HSE06 gives CsLiSe [P-6m2] (on the lattice of CsLiS) a theoretical bandgap energy of 3.10 eV. r2SCAN gives GaInSTe₂ [Cc] ((001) in-plane biaxial strain of -0.5%) a static εr of 11.5. PET-OMat-S (machine-learned potential) predicts that Cd2ScGe [P4/mmm] has a V/N of 20.5 Å^3/atom. LDA predicts that rock-salt HfN [Fm-3m] has a DOS within ~0.2 eV of EF of 0.291 states/eV per atom and an average electron speed at the Fermi level of 11.27 10⁵ m/s. As measured, SnCaN2 (R-3m) has a band gap of 2.3 eV (UV-vis diffuse reflectance). DSH predicts that SnCaN₂ [P4/nmm] has a theoretical smallest direct gap of 2.543 eV. HSE06 predicts that BeCd3S2Se2 [R3m] has a theoretical bandgap energy of 0.58 eV. Experimentally, BeTe (F-43m) has a smallest direct gap of 4.1 eV (298 K). HSE03 predicts that beryllium telluride [P4₂/mnm] has a theoretical smallest direct gap of 2.759 eV. RPA@PBEsol gives W₂TiCN₂ [P3m1] (remark: doubtful: it includes the strain energy of another functional's geometry) a formation energy from the elements of -0.56 eV/atom.